Calculated properties

HSE06 gives NbV3O8 (space group P2/m) a ΔH_f of -2.7 eV per atom. HSE06 predicts that BaSn3S4 (space group Pm) has a calculated band-gap energy of 1.3 eV. As measured, LuRuGe (Pnma) has a volume of 17.81 Å³/atom (diffraction). r2SCAN gives LuRuGe (space group P-62m) an average volume per atom of 17 Å3/atom. r2SCAN gives Sr3Hf2O7 (space group Ccce) a density ρ of 6.96 g/cm3, a decomposition energy (negative if stable) of 11 meV per atom and an atomization energy per atom of 6.69 eV per atom. r2SCAN predicts that YAl2Si2 (space group P-3m1) has a modulus of rigidity (G) of 46 GPa and an elastic modulus (E) of 117 GPa. r2SCAN predicts that MgCd3S4 (space group P-43m) has an average volume per atom of 25 Å3/atom. r2SCAN predicts that GdFeB4 (space group Pbam) has an average volume per atom of 10 Å3/atom. r2SCAN gives V8Co(2-1-13) (space group R-3) an electron work function of 4.7 eV. r2SCAN predicts that C36 Laves phase TiCo2 has a modulus of rigidity (G) of 62 GPa and an elastic modulus (E) of 165 GPa. In the lab, PrNi (Cmcm) shows a saturation moment per atom of 1.13 μB (bulk magnetization). r2SCAN gives PrNi (space group Cmcm) (remark: 4f moments left out) a net magnetic moment μ of 0.0 μB per atom. r2SCAN predicts that NaMn2O4 (space group Pnma) has a ΔH_f of -2.1 eV per atom. PBEsol predicts that MnFe2Al3 (space group P4/mmm) has an average volume per atom of 12 Å3/atom. r2SCAN predicts that Sn2TeSe (space group R-3m) has a density ρ of 6.21 g/cm3, a decomposition energy (negative if stable) of 32 meV per atom, an atomization energy per atom of 3.16 eV per atom and a density of states at the Fermi level of 0.00 per eV per atom. HSE06 predicts that Ca4As2S (space group I-42d) has a calculated band-gap energy of 2.4 eV. r2SCAN gives Ti2In (space group P-3m1) a calculated band-gap energy of 0.0 eV. r²SCAN+rVV10 predicts that LaO(O2) (space group Cmcm) has a modulus of rigidity (G) of 44 GPa and an elastic modulus (E) of 116 GPa. r²SCAN+rVV10 gives RuVTe3 (space group P2_1/m) a density ρ of 7.00 g/cm3, an atomization energy per atom of 4.07 eV per atom and a density of states at the Fermi level of 0.245 per eV per atom. r2SCAN gives Co2AlGe(110) (space group Fm-3m) a surface energy per unit area of 1.6 J m⁻². r2SCAN predicts that TiSnF6 (space group Fm-3m) has a density ρ of 3.01 g/cm3, a decomposition energy (negative if stable) of 49 meV per atom and an atomization energy per atom of 4.81 eV per atom. HSE06+TS (on r²SCAN+rVV10's structures) gives GeI3 (space group R-3) (scheme: MBD-FI, parts: molecules) a crystal lattice energy calculated with HSE06+vdW(TS) of 106.4 kJ/mol. r2SCAN gives Sc4Ir7Ge6 (space group Im-3m) a ΔH_f of -0.9 eV per atom. r2SCAN gives L12 Fe3Pt(111) an electron work function of 4.9 eV. r2SCAN gives Co2GaGe (space group Fm-3m) a ΔH_f of -0.1 eV per atom. r²SCAN+U gives Mn5Ti(PO4)6 (space group P1) a modulus of rigidity (G) of 55 GPa and an elastic modulus (E) of 144 GPa.